Calculations on Fe on the Ir site (FeIr) (site 1 of 2) in SrIr2P2 (P32) (1 out of 18) with mBJ yield a total spin magnetic moment of the cell of 1 μB and a highest spin magnetic moment among all atomic sites of 1.496 μB. When CoBr2 (P-3m1) is measured, the band gap is 3.0 eV (film, 1 layer, scanning tunnelling spectroscopy). With HSE12, we obtain for a 2D sheet of cobalt(II) bromide (P-3m1) (layer count 2) a theoretical band gap of 4.25 eV. With HSE06, we obtain for Sc3AlSe4Te2 (C2) a volume per atom of 26.3 Å3/atom. With GGA-PBEsol, we obtain for W on the Sn site (WSn) in L12 Ni3Sn (1 out of 8) an electronic density of states near the Fermi level (within about 0.4 eV) of 0.571 states/eV per atom. Calculations on Ga substituting for B (site 5 of 5) in AlB5N6 (P3m1) (5% Ga) with r²SCAN yield a theoretical largest E_g near the Fermi energy of 3.656 eV and a theoretical occupied-unoccupied gap of 3.656 eV. Calculations on the RbKSe5 (010) surface (Cm) (16.8 Å slab) with LDA (remark: doubtful: the cells may differ in a second way, such as a distortion that only some of them made, so their differences needn't come from the stated change) yield an electron affinity χ of 3.56 eV. With r2SCAN+SOC, we obtain for the LaRhSn2 (001) surface (Cmcm) (4.6 Å slab) an electronic density of states near the Fermi level (within about 0.2 eV) of 0.776 states/eV per atom. Calculations on the Ta5W2 (0001) surface (R-3m) (19.5 Å slab) with r2SCAN+rVV10 yield a specific surface energy of 3.77 J m-2.